Simulation summary

DFT (PBEsol) gives the (010) Cu2AsSe2S surface (#36) (thickness t = 3.7 Å) a surface energy of 0.2 J/m2. r2SCAN meta-GGA predicts that Ga2CrAlO6 (#146) has a hole mass (harmonic mean over directions) of 3.939 m_e, a shear modulus (Hill average) of 121.7 GPa, a Young's modulus (Hill average) of 312.3 GPa, an elastic constant C11 of 426.4 GPa, an elastic constant C12 of 174.7 GPa and an elastic constant C13 of 144.0 GPa. r2SCAN+rVV10 predicts that the (010) LiSrAs surface (#62) (thickness t = 4.5 Å) has an ionization energy of 3.1 eV. DFT (PBEsol) gives Fe2Co2Pd4AsP3 (#42) an energy of formation of -0.6 eV/atom. vdW-DF3-opt2 predicts that Ta3CSe3 (R-3) has a calculated band gap of 0.0 eV. HSEsol+SOC predicts that the (010) Pb3Zn2S5 surface (#12) (thickness t = 8.2 Å) (remark: doubtful: it includes the strain energy of another functional's geometry) has a surface energy of 0.2 J/m2. DFT-LDA predicts that Mg4Ag2Cu (#166) has a density of states within about 0.4 eV of the Fermi level of 0.319 states/eV per atom. GAM predicts that the (010) surface of SnGe4Si (Cm) (4.1 Å film, hydrogen-capped) (remark: doubtful: it includes the strain energy of another functional's geometry) has a surface energy relative to the bulk and H2 molecules of 0.246 J/m². PET-OMAD-S (machine-learned potential) gives MgPb3Sn2Se6 (#156) an elastic constant C44 of 40.51 GPa and a Poisson's ratio (Hill average) of 0.294. HSE06 hybrid DFT predicts that K2AgSb (#63) has a shear modulus (Hill average) of 9.72 GPa, a Young's modulus (Hill average) of 24.65 GPa, a Poisson's ratio (Hill average) of 0.269, a longitudinal speed of sound in a polycrystal of 2.896 km/s, a transverse speed of sound in a polycrystal of 1.629 km/s and an elastic Debye temperature of 165.1 K. HSE06 hybrid DFT gives the (110) In6AsSb5 surface (#38) (thickness t = 8.4 Å) (remark: doubtful: it includes the strain energy of another functional's geometry) a surface energy of 0.3 J/m2. DFT (PBEsol) predicts that a nanosheet of Mn2CoO6 (remark: doubtful) has an ionization energy of 7.5 eV. PET-OMat-S (machine-learned potential) predicts that cooperite (PtS) has a volume of 19 Å³/atom. In the lab, it shows a volume of 18.36 Å³/atom (diffraction). OFR2 gives a Br dopant on a Te site (Br_Te) (4-fold site) in SrTe3 (#113) (substitution level 1/24) a calculated widest gap near the Fermi level of 0.660 eV and a calculated gap between filled and empty levels of 0.000 eV. r2SCAN meta-GGA gives a neutral Ag vacancy (next to 9 Ag and 3 Al) in Ag2Cu5Al5 (P3m1) (48-atom cell) a mean outward shift of the defect site's first shell of neighbours of -0.027 Å and a largest shift of a host atom of 0.070 Å. PET-MAD-S 1.6 (machine-learned potential) predicts that Hf2MoPd (#225) (remark: without LO-TO splitting) has a top optical phonon of 181 cm-1.